Co<sub>3</sub>Al<sub>2</sub>Si<sub>3</sub>O<sub>12</sub> (Ia-3d) / vdW-DF-cx / bulk modulus B<sub>0</sub>: 179 GPa
rhombohedral perovskite LaAlO<sub>3</sub> / revTPSS / bulk modulus B<sub>0</sub>: 195 GPa [experiment: bulk modulus = 195.8 GPa (average of Carpenter et al.'s measured elastic constants)]
CuSiO3·H2O (R-3) / optB86b-vdW / bulk modulus B<sub>0</sub>: 92 GPa
ordered chalcopyrite ZnSnP<sub>2</sub> / HSEsol / bulk modulus B<sub>0</sub>: 78 GPa [experiment: bulk modulus = 69.4 GPa (chalcopyrite, 298 K)]
galenobismutite (PbBi<sub>2</sub>S<sub>4</sub>) / r2SCAN+D4, Reuss's bound, as under hydrostatic pressure / bulk modulus B<sub>0</sub>: 20 GPa [experiment: bulk modulus = 43.9 GPa (galenobismutite, single crystal, single-crystal X-ray diffraction)]
cubic TlMnCl<sub>3</sub> / r2SCAN+D4 / bulk modulus B<sub>0</sub>: 40 GPa
cubic diamond (C) / PBE+D3 / bulk modulus B<sub>0</sub>: 442 GPa [experiment: bulk modulus = 420 GPa (diamond, single crystal)]
γ-TiAl (P4/mmm) / revPBE+D3 / bulk modulus B<sub>0</sub>: 128 GPa [experiment: TiAl (γ, P4/mmm): bulk modulus = 111 GPa]
CsCl-type TlBr (Pm-3m) / PBEsol / bulk modulus B<sub>0</sub>: 27 GPa [experiment: bulk modulus = 21.3 GPa (CsCl structure, 300 K, isothermal, corrected from adiabatic value)]
colquiriite LiCaAlF<sub>6</sub> / MS2 / bulk modulus B<sub>0</sub>: 74 GPa
awaruite (FeNi<sub>3</sub>) / LDA / bulk modulus B<sub>0</sub>: 251 GPa
reedmergnerite (NaSi<sub>3</sub>BO<sub>8</sub>) / AM05 / bulk modulus B<sub>0</sub>: 66 GPa [experiment: bulk modulus = 69 GPa (reedmergnerite, single crystal, high-pressure X-ray diffraction)]
O'3-NaNiO<sub>2</sub> / BLYP / bulk modulus B<sub>0</sub>: 97 GPa [experiment: bulk modulus = 119.6 GPa (monoclinic Jahn-Teller distorted layered, 290 K, high-pressure neutron powder diffraction)]
Ni2SiO4 (Fd-3m) / r2SCAN+U / bulk modulus B<sub>0</sub>: 224 GPa [experiment: bulk modulus = 211 GPa (spinel, isothermal)]
CeNiC<sub>2</sub> (Amm2) / RPBE, Reuss's bound, as under hydrostatic pressure / bulk modulus B<sub>0</sub>: 121 GPa
rock salt AgBr / HSE06+D3 / bulk modulus B<sub>0</sub>: 48 GPa [experiment: bulk modulus = 40.5 GPa (300 K)]
1T-TiSe<sub>2</sub> / BEEF-vdW / bulk modulus B<sub>0</sub>: 18 GPa
rutile SnO2 (P42/mnm) / PET-OMat, Reuss's bound at 300 K, on a structure that the potential relaxed and DFT didn't / bulk modulus B<sub>0</sub>: 160 GPa [experiment: bulk modulus = 205 GPa]
brucite Mg(OH)<sub>2</sub> / B3LYP, Reuss's bound, as under hydrostatic pressure / bulk modulus B<sub>0</sub>: 22 GPa [experiment: bulk modulus = 39.6 GPa (brucite (CdI2-type, trigonal), 300 K, synchrotron powder X-ray diffraction under pressure)]
huntite-type GdFe<sub>3</sub>(BO<sub>3</sub>)<sub>4</sub> / BEEF-vdW / bulk modulus B<sub>0</sub>: 150 GPa
Tl<sub>3</sub>AsSe<sub>3</sub> (R3m) / vdW-DF3-opt2 / bulk modulus B<sub>0</sub>: 23 GPa
tetragonal zircon BiVO<sub>4</sub> (I4<sub>1</sub>/amd) / r2SCAN+D3 / bulk modulus B<sub>0</sub>: 129 GPa [experiment: BiVO4 (C2/c): bulk modulus = 150 GPa]
thenardite-type Cd<sub>2</sub>SiO<sub>4</sub> / r2SCANh / bulk modulus B<sub>0</sub>: 133 GPa [experiment: bulk modulus = 119.5 GPa (thenardite structure, high-pressure structure refinement)]
alpha-BeH2 (Ibam) / LAK / bulk modulus B<sub>0</sub>: 26 GPa